Simulation summary

compound; space group; case; theory; remark; result; measured
NiB; Cmcm; at 12 GPa; PBEsol; -; electrical resistivity at 300 K 8.8 μΩ-cm; NiB (Cmcm) at ambient pressure: resistivity 50 μΩ cm (295 K)
2H-tin disulfide; -; -3% biaxial strain in the (0001) plane; HSE06; -; calculated smallest direct gap 2.680 eV; unstrained SnS2 (CdI2 type, P-3m1): smallest direct gap 2.88 eV (single crystal, forbidden direct transitions, optical absorption)
ZrSc3Ru4; Im-3m; -; PET-OMAD-S (machine-learned potential); -; average volume per atom 16.0 A^3/atom; -
diamond (carbon); -; -0.8% uniaxial strain along [001]; RPBE; -; "energy difference ΔE with respect to the unstrained lattice 1.225 meV per atom; uniaxial stress σ (positive in tension) -8.074 GPa"; -
bcc tantalum; -; -; rev-vdW-DF2; -; calculated energy gap 0.00 eV; band gap 0 eV (a metal, no gap)
B2 ScAg; Pm-3m; -; PBEsol; -; average volume per atom 19.3 A^3/atom; volume 19.86 Å³/atom (diffraction)
Sn2O; P-3m1; -; PBEsol; -; "ab-plane ρ × λ 7.648 10⁻¹⁶ Ω m²; ρλ figure of merit for c-axis transport 11.85 10⁻¹⁶ Ω m²"; -
anti-CdI2-type silver subfluoride; -; -; PBEsol; -; "unit cell dimension a 2.944 Å; c-axis lattice parameter 5.743 Å; mass density 9.041 g/cm³; mean nearest-neighbor separation 2.454 Å; min. F–1NN distance 2.454 Å; longest F bond length in the first coordination shell 2.454 Å"; a = 2.99, c = 5.71 Å (CdI2 type (C6)), density 8.64 g/cm³
half-Heusler TaFeSb; F-43m; -; WC; -; "harmonic mean of the directional hole effective masses 0.930 m_0; G_VRH 94.97 GPa; VRH Young's modulus 244.2 GPa; C11 351.8 GPa; C12 109.0 GPa"; -
TaMoN2; Pmm2; -; PBE+rVV10L; -; "density of states N(E) averaged over approximately EF ± 0.2 eV 0.396 states/eV per atom; average electron speed at the Fermi level 4.360 10⁵ m/s"; -
ordered InSb0.25As0.75; P-43m; -; LDA; doubtful: it includes the strain energy of another functional's geometry; mixing enthalpy with respect to F-43m InAs and F-43m InSb 16.97 meV per atom; -
antiperovskite Sc3InC; Pm-3m; -; rev-vdW-DF2; -; "density of states N(E) averaged over approximately EF ± 0.2 eV 0.147 states/eV per atom; G_VRH 84.69 GPa; VRH Young's modulus 198.9 GPa; C11 221.2 GPa; C12 41.98 GPa; C44 81.57 GPa"; -
Al; Fm-3m; -; RPBE; -; bulk elastic modulus 84 GPa; bulk modulus 72 GPa (298 K)
IrCuAl; P3m1; -; SevenNet-0 (machine-learned potential); -; "G_VRH 47.63 GPa; VRH Young's modulus 132.2 GPa; C11 284.3 GPa; C12 179.5 GPa; C13 132.6 GPa; C33 313.9 GPa"; -
hcp Hf; P63/mmc; -; PBEsol; -; bulk elastic modulus 115 GPa; bulk modulus 108 GPa (hcp)
MoSiC2; R3m; -; r2SCAN; -; "density of states N(E) averaged over approximately EF ± 0.2 eV 0.356 states/eV per atom; average electron speed at the Fermi level 3.181 10⁵ m/s; directionally averaged bare plasma frequency 3.001 eV; intraband plasma energy for polarisation parallel to the basal plane 3.403 eV; c-axis unscreened plasma energy 1.962 eV; bulk resistivity × MFP, directional mean 20.29 10⁻¹⁶ Ω m²"; -
B2AlP2Sb; P3m1; -; r2SCAN; -; calculated smallest direct gap 0.741 eV; -
B1 zinc oxide; -; -; PBE; -; calculated smallest direct gap 2.017 eV; ZnO (wurtzite, P63mc): band gap 3.2 eV
HfWC; P3m1; -; PBE; -; calculated energy gap 0.00 eV; -
LiC; Immm; +1.6% biaxial strain in the (001) plane; LDA; -; calculated smallest direct gap 3.467 eV; -
2H-copper indium oxide; P6_3/mmc; -; PBEsol; -; "G_VRH 36.58 GPa; VRH Young's modulus 100.6 GPa; C11 179.0 GPa; C12 78.00 GPa; C13 108.4 GPa"; -
AlB2-type magnesium diboride; P6/mmm; -; PBE; -; lowest zone-center optical phonon frequency (negative if imaginary) 331.6 1/cm; -
rock-salt BaSe; Fm-3m; -; LDA; -; "G_VRH 24.18 GPa; VRH Young's modulus 61.36 GPa; C11 104.4 GPa; C12 14.23 GPa; C44 15.50 GPa; highest zone-center phonon frequency of the computed cell 123.7 1/cm"; -
Ni2Al3; P-3m1; on the lattice of Pt2Al3; PBEsol; -; electrical resistivity at 300 K 8.6 μΩ-cm; -
omeiite (OsAs2); -; -; PBEsol; -; average volume per atom 16.9 A^3/atom; volume 16.82 Å³/atom (diffraction)
LaIrSi3; I4mm; +2% biaxial strain in the (001) plane; r2SCAN; -; "density of states N(E) averaged over approximately EF ± 0.2 eV 0.321 states/eV per atom; energy difference ΔE with respect to the unstrained lattice 10.24 meV per atom; mean in-plane stress σ∥ (positive = tensile) 4.367 GPa"; -
B2 cobalt aluminide; -; +1.6% biaxial strain in the (001) plane; LDA; -; "ab-plane ρ × λ 14.81 10⁻¹⁶ Ω m²; ρλ figure of merit for c-axis transport 18.95 10⁻¹⁶ Ω m²"; -
lithium; Im-3m; -1.5% biaxial strain in the (111) plane; PBEsol; -; average volume per atom 19.8 A^3/atom; unstrained Li (Im-3m): volume 21.61 Å³/atom (293 K, diffraction)
GaAl2P2As; P3m1; +2% biaxial strain in the (0001) plane; PBEsol; -; "unit cell dimension a 3.990 Å; c-axis lattice parameter 9.481 Å; mass density 3.311 g/cm³; mean nearest-neighbor separation 2.391 Å; min. Al–1NN distance 2.368 Å; longest Al bond length in the first coordination shell 2.448 Å"; -
TiRhCoAl; P4mm; -; PBEsol; -; average volume per atom 13.0 A^3/atom; -
B1 indium nitride; -; -; PET-OMAD-S (machine-learned potential); -; average volume per atom 12.6 A^3/atom; InN (P63mc): volume 15.39 Å³/atom (diffraction)
ordered In0.5Al0.5Sb; P-4m2; -0.75% biaxial strain in the (001) plane; LDA; -; average volume per atom 31.0 A^3/atom; -